DFT results

wurtzite cadmium monosulfide (P6₃mc, #186) / DFT (PBEsol) / volume: 24.8 Å³ per atom [experiment: volume = 25.12 Å³/atom (diffraction)]
Ru₂FePb (Fm-3m, #225) / PET-OMat-S (machine-learned potential) / energy of formation: 0.39 eV per atom
MnCo (110) (Pm-3m, #221), 7.9 Å thick / optB86b-vdW / work function: 4.93 eV
Al₂BP₃ (P3m1, #156), cadmium dopant on an aluminum site (site 1 of 2), 1 of 8 replaced / DFT (PBEsol) / theoretical widest gap near the Fermi level: 0.401 eV / theoretical gap between filled and empty levels: 0.000 eV
TaNbO5 (P21/m), (010) surface, 5.7 Å film / r2SCAN+D3(BJ)-ATM / surface energy: 0.88 J/m²
Ni₃Ga, (111) thin film, thickness ~8 Å, Si replacing the outermost Ga atoms / RPBE / work function: 4.43 eV
Au₃Ag (R-3m, #166), neutral vacant silver site, periodic cell with 32 atoms / r2SCAN meta-GGA (remark: doubtful) / density of states within about 0.4 eV of the Fermi level: 0.333 states/eV per atom
Mn₃Ir (0001) (P6₃/mmc, #194), 4.0 Å thick / DFT (PBE) (remark: doubtful) / work function: 4.87 eV
molybdenum (Mo), (110) thin film, thickness ~9 Å, W replacing the outermost Mo atoms / DFT (PBE) / work function: 4.83 eV
FeCo7 (P-6m2) / DFT (PBE) / net moment: 1.67 μB per atom
Ba2Pt3O8 (R-3m) / SevenNet-0 (machine-learned potential) / shear modulus (Hill average): 19.84 GPa / Young's modulus (Hill average): 55.56 GPa / elastic constant C11: 144.7 GPa / elastic constant C12: 88.91 GPa / elastic constant C13: 71.00 GPa / elastic constant C33: 103.6 GPa
WTiC₂ (11-20) (R-3m, #166), 4.6 Å thick / DFT (PBEsol) / surface energy: 3.49 J/m²
palladium ditelluride (PdTe₂), (10-10) thin film, thickness ~11 Å, Se replacing the outermost Te atoms / r2SCAN meta-GGA / work function: 5.37 eV
Al₁₂SbP₃As₈ (Cm, #8) / DFT-LDA (remark: doubtful: it includes the strain energy of another functional's geometry) / energy of formation: -0.48 eV per atom
iron rhodium (FeRh), (110) thin film, thickness ~11 Å, Zr replacing the outermost Fe atoms / DFT (PBE) / density of states within about 0.2 eV of the Fermi level: 1.040 states/eV per atom / spin polarisation near the Fermi level: -40.14 % / largest spin moment on one atom: 3.117 μB
zinc-blende indium monoantimonide (F-43m, #216) / DFT-LDA / volume: 33.7 Å³ per atom [experiment: volume = 33.98 Å³/atom (diffraction)]
Hf₈C₅ (R-3m, #166) / r2SCAN meta-GGA / volume: 15.2 Å³ per atom
orthorhombic tungsten monophosphide (001), 6.3 Å thick / DFT (PBEsol) (remark: doubtful: it includes the strain energy of another functional's geometry) / surface energy: 2.60 J/m²
ZrTiC2 (P4/mmm), (110) surface, 9.1 Å film / r2SCAN meta-GGA / density of states within about 0.2 eV of the Fermi level: 0.131 states/eV per atom
NiAs-type magnesium telluride / mBJ / theoretical widest gap near the Fermi level: 1.536 eV / theoretical gap between filled and empty levels: 1.536 eV [experiment: MgTe (phase not stated): band gap = 3.5 eV (approximate value)]
ZrSnS₄, (110) thin film, t_film ≈ 8 Å, surface ∥ parent {100}_cubic, outermost S → Se / DFT (PBEsol) / electron affinity: 5.33 eV
IrAgCuAl₉ (P4mm, #99) / DFT (PBE) / density of states within about 0.4 eV of the Fermi level: 0.327 states/eV per atom
TiTaC2 (R-3m) / PET-OMat-S (machine-learned potential) / volume: 10.7 Å³ per atom
TaPtAl₂ (010) (Pmc2₁, #26), 17.0 Å thick / DFT (PBEsol) / density of states within about 0.2 eV of the Fermi level: 0.662 states/eV per atom
marcasite iron ditelluride (001) (Pnnm, #58), 3.8 Å thick / DFT (PBEsol) / surface energy: 0.95 J/m²
Sr₂TiSnO₆ (Fm-3m, #225) / DFT-LDA (remark: doubtful: it includes the strain energy of another functional's geometry) / energy of mixing from SrTiO3 and SrSnO3 in the Pm-3m structure: -2.498 meV/atom
Mn₃Fe₂RuAs₃ (Amm2, #38) / r2SCAN meta-GGA (remark: doubtful: it includes the strain energy of another functional's geometry) / energy of formation: -0.29 eV per atom
InP, (110) film, about 8 Å thick, with Sb for the outermost P / HSE06@PBE / ionization potential: 4.60 eV
orthorhombic calcium zirconium trioxide (100), 11.6 Å thick / DFT-LDA (remark: doubtful: it includes the strain energy of another functional's geometry) / surface energy: 1.54 J/m²
Ga₅P₄Sb (100) (Imm2, #44), 6.0 Å thick / DFT (PBE) / mean distance to the nearest neighbour: 2.398 Å / distance between the film's outermost nuclei: 4.922 Å / shortest distance between two atoms: 2.348 Å
ilmenite-type calcium metastannate / DFT (PBEsol) / shear modulus (Hill average): 56.77 GPa / Young's modulus (Hill average): 147.2 GPa / elastic constant C11: 226.8 GPa / elastic constant C12: 108.7 GPa / elastic constant C13: 69.49 GPa / elastic constant C33: 163.9 GPa [experiment: CaSnO3 (Pnma): shear modulus = 88 GPa (powder, ultrasonic interferometry)]
Ge₄TeS₃ (Pm-3m, #221) / RPBE / volume: 22.7 Å³ per atom